B3 N2 P1 [No. 8]
functional: rev-vdW-DF2
transverse sound velocity v_t of the polycrystalline aggregate: 6.290 km s⁻¹
Debye temperature from elastic constants: 975.2 K

delta′-NbN [P63/mmc]
functional: rev-vdW-DF2
transverse sound velocity v_t of the polycrystalline aggregate: 4.791 km s⁻¹
Debye temperature from elastic constants: 712.8 K
expt.: NbN (hexagonal epsilon-NbN, P63/mmc): transverse speed of sound = 4.91 km/s (ceramic, 300 K, ultrasonic interferometry), Debye temperature = 738 K (ceramic, 300 K, from elastic constants, ultrasonic interferometry)

Al3PAs2 [I-4m2]
functional: PBE
transverse sound velocity v_t of the polycrystalline aggregate: 3.626 km s⁻¹
Debye temperature from elastic constants: 424.1 K

ordered HgS₀.₄Se₀.₄Te₀.₂ [No. 21]
functional: Stillinger-Weber (force field)
transverse sound velocity v_t of the polycrystalline aggregate: 1.549 km s⁻¹
Debye temperature from elastic constants: 170.8 K

R8 Si [No. 148]
functional: r2SCAN
transverse sound velocity v_t of the polycrystalline aggregate: 5.336 km s⁻¹
Debye temperature from elastic constants: 665.6 K
expt.: Si (Fd-3m): transverse speed of sound = 5.34 km/s, Debye temperature = 658 K (value at 0 K)

wurtzite SiC, started as wurtzite
functional: PBEsol+D3(BJ)
transverse sound velocity v_t of the polycrystalline aggregate: 7.577 km s⁻¹
Debye temperature from elastic constants: 1141 K
expt.: SiC (phase not stated): transverse speed of sound = 7.27 km/s, Debye temperature = 1150 K (300 K)

ordered CdSnAs₀.₅P₁.₅ [No. 8]
functional: PET-OMAD-S (machine-learned potential)
transverse sound velocity v_t of the polycrystalline aggregate: 2.313 km s⁻¹
Debye temperature from elastic constants: 260.2 K

Au3TaS2Te2 [Cmm2]
functional: LDA
transverse sound velocity v_t of the polycrystalline aggregate: 1.565 km s⁻¹
Debye temperature from elastic constants: 174.4 K

Si1 Ta1 [No. 65]
functional: r2SCAN
transverse sound velocity v_t of the polycrystalline aggregate: 2.976 km s⁻¹
Debye temperature from elastic constants: 394.8 K

ordered Ge₀.₂Si₀.₈C [No. 82]
functional: GFN1-xTB (tight binding)
transverse sound velocity v_t of the polycrystalline aggregate: 6.098 km s⁻¹
Debye temperature from elastic constants: 891.5 K

C1 O4 Si1 [No. 3]
functional: PBEsol
transverse sound velocity v_t of the polycrystalline aggregate: 4.994 km s⁻¹
Debye temperature from elastic constants: 774.5 K

rutile MnF₂ [No. 136]
functional: r2SCAN
transverse sound velocity v_t of the polycrystalline aggregate: 2.722 km s⁻¹
Debye temperature from elastic constants: 388.6 K
expt.: transverse speed of sound = 2.804 km/s (rutile, 298 K, isotropic Hill average from single-crystal elastic constants, resonance), Debye temperature = 367 K (rutile, from elastic constants)

Be1 S2 Se1 Zn2 [No. 44]
functional: PBEsol
transverse sound velocity v_t of the polycrystalline aggregate: 3.068 km s⁻¹
Debye temperature from elastic constants: 385.9 K

Ge1 Na2 O2 [No. 19]
functional: PBEsol
transverse sound velocity v_t of the polycrystalline aggregate: 2.868 km s⁻¹
Debye temperature from elastic constants: 385.3 K

Ga3PAs2 [P3m1]
functional: PBEsol
transverse sound velocity v_t of the polycrystalline aggregate: 3.058 km s⁻¹
Debye temperature from elastic constants: 361.6 K

CuPt-ordered GaAlAs2 [R3m]
functional: PBE
transverse sound velocity v_t of the polycrystalline aggregate: 3.047 km s⁻¹
Debye temperature from elastic constants: 350.4 K

anatase-type ZrO₂ [No. 141]
functional: PBEsol
transverse sound velocity v_t of the polycrystalline aggregate: 2.804 km s⁻¹
Debye temperature from elastic constants: 390.6 K
expt.: ZrO2 (phase not stated): transverse speed of sound = 3660 m/s (ceramic, sample density 5.70 g/cm3)

Cu1 O2 Zn1 [No. 156]
functional: PBEsol
transverse sound velocity v_t of the polycrystalline aggregate: 2.120 km s⁻¹
Debye temperature from elastic constants: 317.7 K

ordered Mg₀.₂₅Cd₀.₅Zn₀.₂₅Se [No. 1]
functional: PET-OMat-S (machine-learned potential)
transverse sound velocity v_t of the polycrystalline aggregate: 1.954 km s⁻¹
Debye temperature from elastic constants: 215.9 K

Ga1 P1 [No. 166]
functional: PET-OMAD-S (machine-learned potential)
transverse sound velocity v_t of the polycrystalline aggregate: 3.199 km s⁻¹
Debye temperature from elastic constants: 389.1 K
expt.: Ga1 P1 (F-43m): transverse speed of sound = 3.75 km/s; Ga1 P1 (zincblende, F-43m): Debye temperature = 456 K

GaBN2 [R3m]
functional: PBEsol
transverse sound velocity v_t of the polycrystalline aggregate: 5.051 km s⁻¹
Debye temperature from elastic constants: 817.9 K

Nb1 O4 Y1 [No. 4]
functional: PBEsol
transverse sound velocity v_t of the polycrystalline aggregate: 3.696 km s⁻¹
Debye temperature from elastic constants: 538.4 K

AlNO4 [P21]
functional: PBEsol
transverse sound velocity v_t of the polycrystalline aggregate: 2.970 km s⁻¹
Debye temperature from elastic constants: 442.6 K
directional harmonic mean hole mass ⟨1/m_h*⟩⁻¹: 3.423 m_0

In2 N4 Sc1 Y1 [No. 1]
functional: SevenNet-l3i5 (machine-learned potential)
transverse sound velocity v_t of the polycrystalline aggregate: 3.571 km s⁻¹
Debye temperature from elastic constants: 502.4 K